DFT results

TlLi3 [Fm-3m, cubic], +0.5% biaxial strain in the (111) plane | MS1 | mean atomic volume 18 Å³ per atom; vs observed: unstrained TlLi3 (Fm-3m): volume 18.55 Å³/atom (diffraction)